Computed values

1. CuPt-ordered GaP0.5As0.5: PET-OMat-S+D3(BJ) (machine-learned potential) lowest zone-center optical phonon frequency (negative if imaginary) 62.57 cm^-1
2. TaNbO4 (space group Cmmm): DFT (PBE) N(E) within ~0.2 eV of EF 0.485 states/eV per atom
3. 1T-platinum(IV) selenide: rev-vdW-DF2 B0 60 GPa
4. willemite-II trisilicon tetranitride, +3% equibiaxial strain in (001), other strain components zero: GFN1-xTB (tight binding) (remark: doubtful) hole conductivity effective mass (directional harmonic mean) 2.557 mₑ
5. ordered W0.5Mo0.5 (space group Imma), Imma input geometry: DFT (PBEsol) average volume per atom 16 A^3/atom
6. Pd3Bi2AlI2 (space group I-4m2): MACE-MPA-0 (machine-learned potential) (remark: doubtful: it includes the strain energy of another functional's geometry) formation energy from the elements -0.4 eV atom⁻¹
7. WTaS2Te2 (space group P3m1): PBE+D3(BJ) calculated density 8.897 g/cm3, mean distance to the closest neighbouring atom 2.548 Å, unit-cell edge length a 3.394 Å, lattice parameter c 12.80 Å, average distance from the Ta site to its 3 nearest neighbors 2.454 Å
8. CsGd2Ag3Se5 (space group Cmcm): PBE+U average volume per atom 27 A^3/atom; vs experimental value: volume = 26.35 Å³/atom (diffraction)
9. zinc-blende tin monocarbide: DFT (PBEsol) B0 135 GPa
10. BaSr3VO6 (space group R-3c): DFT (r2SCAN) largest local magnetic moment (spin contribution) 0.950 Bohr magnetons
11. HfIr3Rh3As4 (space group Amm2): MACE-MPA-0 (machine-learned potential) (remark: without LO-TO splitting) top zone-centre optical mode 291 cm^-1
12. Ga2AlAs2Sb (space group Cm): HSE06@PBE theoretical band-gap energy 0.9 eV